DFT results

Compound	Space group	measured	Method	Remark	Result
scheelite-type TaErO$_4$	-	-	DFT-r2SCAN	4f moments left out	magnetic moment 0.00 μB/atom
InBr$_3$	C2/m, monoclinic	volume = 30.33 Å³/atom (diffraction)	vdW-DF-cx	-	volume 31.4 Å³/atom